Simulation summary

r²SCAN+D3(BJ) predicts that LiPO2 (P2_1/m, No. 11) has a volume per atom of 11.3 Å³ per atom. DFT (PBEsol) predicts that K2TaAlO6 (P4/mmm, No. 123) (33% unlike-species pairs, P4/mmm ordering) has a volume per atom of 12.0 Å³ per atom. r²SCAN+D3(BJ) gives zinc telluride (R-3m, No. 166) a volume per atom of 27.7 Å³ per atom. In experiments on ZnTe (F-43m), the volume is 28.22 Å³/atom (diffraction). DFT (PBEsol) predicts that Li5PS4Cl2 (Amm2, No. 38) (under uniaxial strain of -3% in the [010] direction) has a volume per atom of 17.8 Å³ per atom. DFT (r2SCAN) predicts that In3Ga3P2As4 (P3m1, No. 156) has a volume per atom of 24.7 Å³ per atom. DFT (r2SCAN) predicts that Zr4PSe5 (C2/m) (+2.4% biaxial strain in the (001) plane) has a volume per atom of 24.0 Å³ per atom. MACE-MPA-0 (machine-learned potential) gives Ga2TaSbO8 (Cmmm, No. 65) (external pressure of 3 GPa) a volume per atom of 11.1 Å³ per atom. PET-MAD-S 1.6 (machine-learned potential) predicts that ScHfN (P-6m2) (at 5 GPa) has a volume per atom of 14.7 Å³ per atom. PET-OMat-S (machine-learned potential) predicts that Ba2ScTaO6 (P4/mmm, No. 123) (under uniaxial strain of -1.5% in the [001] direction) has a volume per atom of 14.3 Å³ per atom. TPSSh predicts that Rb4NaAgLi2Te4 (I-42m, No. 121) has a volume per atom of 34.3 Å³ per atom. SevenNet-l3i5 (machine-learned potential) gives Ni3Sn4 (C2/m, No. 12) (under uniaxial strain of -1.2% in the [100] direction) a volume per atom of 18.2 Å³ per atom. In the lab, unstrained Ni3Sn4 (C2/m) shows a volume of 17.86 Å³/atom (diffraction). HSE03 predicts that Sr2Ni6Sn (C2/m, No. 12) (under uniaxial strain of +0.5% in the [100] direction) has a volume per atom of 16.8 Å³ per atom. DFT (PBEsol) gives GeCO4 (I-4, No. 82) a volume per atom of 11.0 Å³ per atom. DFT (PBEsol) gives Sc3Pt2In (P4/mmm) a volume per atom of 18.9 Å³ per atom. DFT (r2SCAN) gives Ba2IrCuAl4 (Amm2, No. 38) (ε_biax = +2.4% in the (100) plane) a volume per atom of 24.7 Å³ per atom. MACE-MPA-0 (machine-learned potential) predicts that YCo3 (R-3m, No. 166) (under uniaxial strain of +1.6% in the [0001] direction) has a volume per atom of 14.7 Å³ per atom. Experiment gives unstrained YCo3 (R-3m) a volume of 14.77 Å³/atom (diffraction). DFT (r2SCAN) predicts that Heusler NbCo2Al (Fm-3m) (at 2 GPa) has a volume per atom of 13.0 Å³ per atom. r²SCAN+D3(BJ) predicts that Sb2Ga2Se3Te3 (P2/m, No. 10) has a volume per atom of 27.2 Å³ per atom. MS0 predicts that In4AlP4Sb (Imm2, No. 44) (ε_biax = +3% in the (001) plane) has a volume per atom of 27.0 Å³ per atom. SevenNet-0 (machine-learned potential) gives Zn3CuS4 (P-43m, No. 215) (under uniaxial strain of +2% in the [111] direction) a volume per atom of 20.0 Å³ per atom. PET-OMAD-S (machine-learned potential) gives MgHgSe2 (Cm, No. 8) a volume per atom of 27.4 Å³ per atom. DFT (PBEsol) gives BaCuGe2 (R-3m, No. 166) a volume per atom of 22.2 Å³ per atom. DFT (r2SCAN) predicts that YAu4Ga (Cmmm, No. 65) has a volume per atom of 19.6 Å³ per atom. hybrid DFT (HSE06) predicts that Mg2RhAl (P6_3/mmc, No. 194) has a volume per atom of 17.4 Å³ per atom.